First-principles data

When Ca2Ge (Fm-3m) is calculated with PET-OMAD-S (machine-learned potential), the shear modulus (Hill average) is 18.17 GPa, the Young's modulus (Hill average) is 45.95 GPa, the elastic constant C11 is 66.46 GPa, the elastic constant C12 is 15.57 GPa, the elastic constant C44 is 14.46 GPa and the Poisson's ratio (Hill average) is 0.265.
When intermetallic YTiSn (No. 129) is calculated with r²SCAN, the shear modulus (Hill average) is 42.97 GPa, the Young's modulus (Hill average) is 109.5 GPa, the elastic constant C11 is 119.1 GPa, the elastic constant C12 is 75.54 GPa, the elastic constant C13 is 46.95 GPa and the elastic constant C33 is 152.5 GPa.
Experiment gives ZnO (P63mc) at ambient pressure a volume of 11.90 Å³/atom (293 K, diffraction). When B4 zinc(II) oxide (P = 5 GPa) is calculated with PBE, the volume is 12.0 Å³/atom.
Measurements on CsCl (Pm-3m) find a band gap of 8.3 eV. We ran PBEsol0 on α-cesium chloride and found that its calculated smallest direct gap is 7.275 eV.
In the lab, unstrained TiC (Fm-3m) shows a volume of 10.13 Å³/atom (diffraction). When B1 titanium monocarbide (-0.5% [111] uniaxial strain) is calculated with PBE, the volume is 10.1 Å³/atom.
Experimentally, LaAlGe (I41md) has a band gap of 0 eV (body-centred tetragonal, LaPtSi type, metallic, no gap). When LaAlGe (I41md) is calculated with PBE, the calculated band gap is 0.00 eV.
When VP (P63/mmc) is calculated with r²SCAN, the density of states within about 0.2 eV of the Fermi level is 0.946 states/eV per atom.
Measurements on TaAl3 (I4/mmm) find a = 3.84 Å (tI8) and a density of 6.92 g/cm³ (X-ray density). We ran PBEsol on D022 tantalum trialuminide and found that its lattice constant a is 3.831 Å, its lattice constant c is 8.502 Å, its density is 6.971 g/cm³, its mean distance to the nearest neighbour is 2.709 Å and its mean distance from Ta to its 12 nearest neighbours is 2.810 Å.
When kotulskite (palladium monotelluride) is calculated with rev-vdW-DF2 (remark: without LO-TO splitting), the top optical phonon is 165 cm-1.
When orthorhombic osmium diboride (No. 59) (+1.2% isotropic strain within the (010) plane) is calculated with PBE, the density of states within about 0.2 eV of the Fermi level is 0.218 states/eV per atom, the energy relative to the unstrained cell is 5.243 meV/atom and the mean in-plane stress, positive in tension is 7.453 GPa.
We ran PBEsol on the lithium carbide LiC (No. 71) and found that its elastic Debye temperature is 679.8 K.
When unstrained AlAs (F-43m) is measured, the volume is 22.67 Å³/atom (diffraction). We ran GFN1-xTB (tight binding) on zinc-blende aluminum arsenide (No. 216) (-0.5% [111] uniaxial strain) and found that its volume is 21.7 Å³/atom.
We ran PBEsol on InAl2P2As (I-4m2) (+3% biaxial strain in the (001) plane, other dimensions held) and found that its energy relative to the unstrained cell is 20.05 meV/atom and its mean in-plane stress, positive in tension is 4.434 GPa.
We ran r²SCAN on intermetallic NiRuAl<sub>2</sub> (No. 123) and found that its density of states within about 0.2 eV of the Fermi level is 0.327 states/eV per atom, its mean Fermi velocity is 5.558 10⁵ m/s, its shear modulus (Hill average) is 114.2 GPa, its Young's modulus (Hill average) is 286.2 GPa, its elastic constant C11 is 314.1 GPa and its elastic constant C12 is 138.5 GPa.
We ran EAM (force field) on hcp elemental silver (No. 194) (remark: without LO-TO splitting) and found that its top optical phonon is 172 cm-1.
Experimentally, NiScSb (MgAgAs type (half-Heusler), F-43m) at ambient pressure has a = 6.065 Å. When half-Heusler NiScSb (P = 2.5 GPa) is calculated with PBEsol, the lattice constant a is 5.994 Å, the density is 6.952 g/cm³, the mean distance to the nearest neighbour is 2.595 Å, the shortest distance from Ni to its first shell of neighbours is 2.595 Å, the longest distance from Ni to its first shell of neighbours is 2.595 Å and the change in volume is -2.065 %.
When Ti2Pt2GeSi (P-4m2) (+6.75% shear strain between [001] and [110]) is calculated with PET-OMAD-S (machine-learned potential), the energy relative to the unstrained cell is 21.00 meV/atom and the shear stress is 5.932 GPa.
When ordered Hf<sub>0.5</sub>Ti<sub>0.5</sub>C (No. 123) is calculated with PET-OMAD-S (machine-learned potential), the shear modulus (Hill average) is 159.8 GPa, the Young's modulus (Hill average) is 394.8 GPa, the highest zone-centre vibration of the computed cell is 646.6 cm⁻¹, the energy of mixing from TiC and HfC in the Fm-3m structure is 64.72 meV/atom, the Poisson's ratio (Hill average) is 0.235 and the longitudinal speed of sound in a polycrystal is 7.044 km/s.
When BaLi5 (P6/mmm) is calculated with r²SCAN, the elastic constant C33 is 14.98 GPa, the elastic constant C44 is 5.78 GPa, the Poisson's ratio (Hill average) is 0.335, the longitudinal speed of sound in a polycrystal is 3.328 km/s, the transverse speed of sound in a polycrystal is 1.659 km/s and the elastic Debye temperature is 178.6 K.
When the hafnium platinum silicide HfPtSi (No. 216) (+1.2% isotropic strain within the (001) plane) is calculated with AM05+SOC, the calculated smallest direct gap is 2.054 eV.
Experimentally, unstrained SrTe (Fm-3m) has a smallest direct gap of 3.6 eV (optical spectroscopy). When SrTe (Fm-3m) (on the lattice of BaTe) is calculated with GW (G0W0@PBE), the calculated band gap is 3.12 eV.
We ran LDA on ZrTiN2 (P-6m2) (on the lattice of ZrMoN2) and found that its density of states within about 0.2 eV of the Fermi level is 0.393 states/eV per atom and its mean Fermi velocity is 4.008 10⁵ m/s.
As measured, unstrained GeTe (Fm-3m) has a volume of 27.16 Å³/atom (diffraction). When alpha-GeTe (R3m) (+1.5% biaxial strain in the (0001) plane) is calculated with PET-OMat-S (machine-learned potential), the volume is 28.7 Å³/atom.
When GeSiC2 (P-4m2) is calculated with PET-MAD-S 1.6 (machine-learned potential), the energy of formation is 0.00 eV/atom.
As measured, unstrained Au (Fm-3m) has a resistivity of 2.3 μΩ cm (298 K). We ran PBEsol on Au (Fm-3m) (+2% biaxial strain in the (001) plane, other dimensions held) and found that its phonon-limited resistivity at 300 K is 3.1 μΩ cm.
We ran r²SCAN on ordered Ta<sub>0.75</sub>Nb<sub>0.25</sub>C (No. 123) and found that its lowest optical phonon at the zone centre (negative if imaginary) is 118.0 cm⁻¹.
Measurements on PdO (P42/mmc) find a highest zone-centre phonon of 651 cm⁻¹ (single crystal, polarized Raman scattering). We ran PBEsol on palladinite (palladium(II) oxide) (remark: without LO-TO splitting) and found that its top optical phonon is 607 cm-1.
Experimentally, unstrained AgMg (Pm-3m) has a volume of 16.85 Å³/atom (diffraction). When CsCl-type AgMg (+1.6% isotropic strain within the (110) plane) is calculated with optB88-vdW, the volume is 18.7 Å³/atom.
We ran GFN1-xTB (tight binding) on BN (F-43m) (+1.5% biaxial strain in the (001) plane) and found that its energy relative to the unstrained cell is 6.789 meV/atom and its mean in-plane stress, positive in tension is 12.05 GPa.
Measurements on KH (Fm-3m) find a volume of 23.15 Å³/atom (diffraction). When KH (Fm-3m) is calculated with rSCAN, the volume is 22.0 Å³/atom.
When ordered Ga<sub>0.5</sub>Al<sub>0.5</sub>As (No. 115) is calculated with PBEsol (remark: without LO-TO splitting), the top optical phonon is 383 cm-1.
When berndtite (tin(IV) sulfide) (No. 164) (+0.75% isotropic strain within the (0001) plane) is calculated with MACE-MPA-0+D3(BJ) (machine-learned potential), the volume is 22.4 Å³/atom.